With DFT-r2SCAN, we obtain for GaCdAsS (space group R3m, rhombohedral) a frequency of the lowest Γ-point optical mode (negative values denote imaginary frequencies) of 52.03 1/cm, a directionally averaged lattice thermal conductivity κ$_{L}$ at 300 K of 13.81 W/mK, a lattice contribution to the thermal conductivity normal to the c axis at 300 K of 14.70 W/mK and an average κ$_{L}$ at 300 K (isotopically pure) of 14.28 W/mK.
Calculations on BaSiF$_{6}$ (space group Fm$\bar{3}$m, cubic) with mTASK yield a calculated band-gap energy of 11.52 eV.
Calculations on RuWNbTa (space group P4mm, tetragonal) with DFT-HSE06 yield a θ$_{D}$ from elastic constants of 373.3 K.
With DFT-r2SCAN, we obtain for NbTl$_{2}$RbSe$_{4}$ (space group I$\bar{4}$2m, tetragonal) (remark: doubtful) a CBM effective mass of 1.08 m_0.
With DFT-HSE06, we obtain for InLuSe$_{2}$ (space group R3m, rhombohedral) a frequency of the lowest Γ-point optical mode (negative values denote imaginary frequencies) of 39.11 1/cm.
With r²SCAN+D3(BJ)-ATM, we obtain for YHgGa2Al (space group F222) a volume of 19.7 Å³/atom.
Calculations on ScAsS$_{2}$ (space group P1, triclinic) with DFT-r2SCAN yield a volume of 24.2 Å³/atom.
Calculations on NbRhO$_{4}$ (space group I4$_{1}$md, tetragonal) with r²SCAN+rVV10 yield a heat of formation of -2.11 eV atom⁻¹.
Calculations on epsilon-TiO (-1.6% biaxial strain in the (10-10) plane) with MGGAC yield a density of states within about 0.2 eV of the Fermi energy of 0.087 states/eV per atom.
With DFT-PBEsol, we obtain for CuPdSc$_{2}$ (space group P4/mmm, tetragonal) (on the lattice of Sc2PdAg) a ρλ perpendicular to the c-axis of 8.066 10⁻¹⁶ Ω m² and a (ρλ)_c of 9.404 10⁻¹⁶ Ω m².
With DFT-r2SCAN, we obtain for grossite Al$_{4}$CaO$_{7}$ a static dielectric constant of 8.7. In experiments on Al4CaO7 (C2/c), the static permittivity is 8.45 (powder, microwave dielectric measurement).
With PBEsol+DMFT, we obtain for V$_{4}$B$_{2}$SnGe (space group P$\bar{6}$m2, hexagonal) a maximum PM-phase persistent d-shell moment of 0.178 Bohr magnetons, a largest instantaneous d-electron local moment of 1.835 Bohr magnetons and a quasiparticle mass renormalisation of 1.226.
With DFT-r2SCAN, we obtain for ordered MgSe$_{0.5}$Te$_{0.5}$ (space group R$\bar{3}$m, rhombohedral) (-0.5% uniaxial strain along [1-100]) a volume of 23.2 Å³/atom.
Calculations on Co$_{2}$ZrBa (space group P4/mmm, tetragonal) with DFT-HSE06 yield a C$_{13}$ of 24.34 GPa, a C$_{33}$ of 87.66 GPa, a C$_{44}$ of 24.91 GPa, a maximum site-projected spin moment of 1.775 Bohr magnetons, a Poisson's ratio (Voigt–Reuss–Hill average) of 0.238 and a longitudinal wave velocity of the polycrystalline aggregate of 3.750 km s⁻¹.
With RS-DDH, we obtain for C$_{3}$BrN (space group P2$_{1}$/m, monoclinic) a calculated E$_{g}$^dir of 6.257 eV.
Calculations on AgBa$_{2}$As (space group R$\bar{3}$m, rhombohedral) with DFT-HSE06 yield a calculated E$_{g}$^dir of 1.336 eV, a m$_{h}$* (harmonic average over directions) of 1.341 m_0, a Hill shear modulus of 11.38 GPa, a polycrystalline Young's modulus (Hill) of 28.54 GPa, a C$_{11}$ of 40.22 GPa and a C$_{12}$ of 12.22 GPa.
With MACE-MPA-0 (machine-learned potential), we obtain for BaCaCu2AsP (space group C2/m) a compression modulus of 57 GPa.
With OFR2, we obtain for Al$_{2}$Mg$_{6}$Sr (space group P4/mmm, tetragonal) a volume of 23.8 Å³/atom.
Calculations on HgPb$_{3}$Te$_{4}$ (space group R3m, rhombohedral) with vdW-DF3-opt2 yield a CBM effective mass of 0.09 m_0.
With DFT-PBEsol, we obtain for Cs$_{2}$CN$_{2}$ (space group C2/m, monoclinic) a frequency of the lowest Γ-point optical mode (negative values denote imaginary frequencies) of 41.22 1/cm, an average ε$_{∞}$ of 3.253 and a n$_{avg}$ (long-wavelength limit, mean over directions) of 1.804.
With r²SCAN+D3(BJ)-ATM+SOC, we obtain for 2H-InAs (+1% uniaxial strain along [11-20]) a strain energy per atom of 0.679 meV/atom and a σ$_{uniaxial}$ (tensile > 0) of 0.767 GPa.
Calculations on ZnCdMg$_{2}$O$_{4}$ (space group I$\bar{4}$2m, tetragonal) with DFT-HSE06 yield a calculated band-gap energy of 3.00 eV.
Calculations on Al$_{2}$GaP$_{3}$ (space group I$\bar{4}$m2, tetragonal) (at 2 GPa) with PET-OMat-S (machine-learned potential) yield a directionally averaged lattice thermal conductivity κ$_{L}$ at 300 K of 42.68 W/mK, a lattice contribution to the thermal conductivity normal to the c axis at 300 K of 47.29 W/mK and an average κ$_{L}$ at 300 K (isotopically pure) of 43.65 W/mK.
Calculations on cubic HgTe (space group F$\bar{4}$3m, cubic) with TM yield a volume of 34.8 Å³/atom. Experiment gives it a volume of 34.01 Å³/atom (diffraction).
Calculations on strontium zinc lead sulfide (Sr₂ZnPbS₄) (space group P2/m) with PET-OMAD-S (machine-learned potential) (remark: without LO-TO splitting) yield a maximum zone-center phonon frequency (no LO-TO splitting) of 290 1/cm.
With PET-OMat-S (machine-learned potential), we obtain for ordered Sn$_{0.5}$Ge$_{0.125}$Si$_{0.375}$ (space group Cm, monoclinic) a heat of formation of 0.12 eV atom⁻¹.
With DFT-PBEsol, we obtain for CdAgKSe$_{2}$ (space group P2/c, monoclinic) a m$_{h}$* (harmonic average over directions) of 0.770 m_0, a Hill shear modulus of 6.49 GPa, a polycrystalline Young's modulus (Hill) of 17.49 GPa, a Poisson's ratio (Voigt–Reuss–Hill average) of 0.348, a longitudinal wave velocity of the polycrystalline aggregate of 2.371 km s⁻¹ and a polycrystalline shear wave velocity of 1.145 km s⁻¹.
Calculations on SrGe2Br6 (space group C2/m) with rVV10 (remark: without LO-TO splitting) yield a maximum zone-center phonon frequency (no LO-TO splitting) of 174 1/cm.
With DFT-r2SCAN, we obtain for Hg2SSe (space group P-4m2) (on the lattice of Cd2SSe) an avg. NN distance r$_{NN}$ of 2.589 angstrom and an average distance from the Hg site to its 4 nearest neighbors of 2.601 angstrom.
With DFT-HSE06, we obtain for V2Nb2CN3 (space group Pmm2) (remark: doubtful: it includes the strain energy of another functional's geometry) a heat of formation of -0.95 eV atom⁻¹.
Calculations on TiHfSe$_{2}$Te$_{2}$ (space group P2/m, monoclinic) with rVV10 yield a frequency of the lowest Γ-point optical mode (negative values denote imaginary frequencies) of -91.57 1/cm.
Calculations on AlAs with AFQMC yield a cohesive energy per atom of 3.884 eV atom⁻¹. As measured, it has a cohesive energy of 3.78 eV per atom (bulk 3D crystal).